Computed values

At the PET-OMat-S (machine-learned potential) level, TaZrVN₃ (#143) shows a mean atomic volume of 11.3 Å³ per atom.
According to rVV10, LiMn₃S₄F₂ (#164) (-2% [112̄0] uniaxial strain) (remark: without LO-TO splitting) has a maximum zone-center phonon frequency (no LO-TO splitting) of 350 1/cm.
At the GGA-PBEsol level, MgSc₃N (#221) shows an E_form of -0.88 eV/atom.
In the lab, SiC (3-layer polytype, F-43m) shows a highest zone-centre phonon of 795 cm⁻¹ (Raman). At the MEAM (force field) level, 27R-SiC (remark: without LO-TO splitting) shows a maximum zone-center phonon frequency (no LO-TO splitting) of 1202 1/cm.
At the MACE-MPA-0 (machine-learned potential) level, Na₂PbGeCl₆ (#146) shows a lowest optical phonon frequency at Γ (imaginary shown as negative) of 53.00 1/cm.
At the PET-OMat-S (machine-learned potential) level, K₃Na₆As₂P (#71) (-1.5% (010) biaxial strain) shows a mean atomic volume of 24.8 Å³ per atom.
According to r²SCAN+D3(BJ), In₂Br₄ICl (#8) (same cell size and shape as Sc₂Br₄ICl) has a calculated electronic band gap of 2.72 eV.
At the HSE06 hybrid DFT level, Mn2RhB2 (Cmmm) shows a DOS within ~0.2 eV of EF of 0.219 states/eV per atom, a spin polarization near the Fermi level of 36.79 % and a maximum local spin moment of 3.777 μ_B.
According to r2SCAN meta-GGA, AlB₂ (#191) (+2.4% [112̄0] uniaxial strain) has a calculated electronic band gap of 0.00 eV.
At the vdW-DF3-opt2 level, Li₂AuBr (#225) shows an E_form of -0.81 eV/atom.
According to HSE06 hybrid DFT, La2AlPb (Amm2) has a vt (polycrystal) of 2.153 km/s and a ΘD (elastic) of 225.3 K.
At the BEEF-vdW level, Mo₂TiTe₆ (#12) (same cell size and shape as Zr₂TiTe₆) shows a DOS within ~0.2 eV of EF of 0.636 states/eV per atom.
At the HSE06 hybrid DFT level, GaNbO₄ (#216) shows a ν_VRH of 0.408, an aggregate compressional wave velocity VP of 6.922 km/s, a vt (polycrystal) of 2.730 km/s and a ΘD (elastic) of 315.8 K.
According to r2SCAN meta-GGA, NbVMo₂ (#225) has a mean atomic volume of 15.5 Å³ per atom.
At the rev-vdW-DF2 level, 2H-WSe2 (P63/mmc) (+2.25% shear strain between [1-100] and [11-20]) shows an E_strained − E_unstrained of 2.496 meV atom⁻¹ and a shear component of the stress tensor of 1.710 GPa.
According to PET-OMAD-S (machine-learned potential), InZn₄Al₂ (#12) (remark: doubtful) has a mean atomic volume of 16.7 Å³ per atom.
According to GGA-PBEsol, Mg5S2Te3 (I-4m2) has a static k value of 8.0.
At the OFR2 level, TiRuPtAl (#99) shows an E_form of -0.89 eV/atom.
According to GGA-PBEsol, CaCoCu₂O₄ (#123) has a magnetization M of 0.19 μB per atom.
According to DFT-LDA, CaVBr5Cl (P1) has a magnetization M of 0.12 μB per atom.
At the PET-OMAD-S (machine-learned potential) level, MgBe3O4 (P63mc) shows a mean atomic volume of 8.0 Å³ per atom.
At the GGA-PBEsol level, Al₂Ge₂O₇ (#12) shows an E_form of -2.25 eV/atom.
At the optB88-vdW level, ScGa₂ (#191) shows a DOS within ~0.2 eV of EF of 0.422 states/eV per atom and a mean magnitude of the group velocity on the Fermi surface of 5.502 10⁵ m/s.
At the r2SCAN meta-GGA level, Heusler Co₂MnGa (#225) (-1% (111) biaxial strain) shows a lowest optical phonon frequency at Γ (imaginary shown as negative) of 232.3 1/cm.